ZnCd₃S₃Se [No. 160]; r2SCAN; DOS within ~0.2 eV of E_F 0.052 states/eV per atom
FeCo₅ [No. 65], on the lattice of Cu5Fe; r²SCAN+rVV10; DOS within ~0.2 eV of E_F 0.608 states/eV per atom; spin polarization near the Fermi level -55.91 %; maximum atom-resolved spin moment 3.026 μB
D019 Fe3Ga [P63/mmc], +2% uniaxial strain along [0001]; PBEsol+SOC; DOS within ~0.2 eV of E_F 0.720 states/eV per atom; maximum atom-resolved spin moment 2.189 μB; magnitude of the largest atomic orbital magnetic moment 0.053 μB [experiment: unstrained Fe3Ga (Fm-3m): ordered moment = 1.7 μB (for Fe)]
V4CrMn [P4/mmm], +2.4% biaxial strain in the (100) plane; TASK; DOS within ~0.2 eV of E_F 0.785 states/eV per atom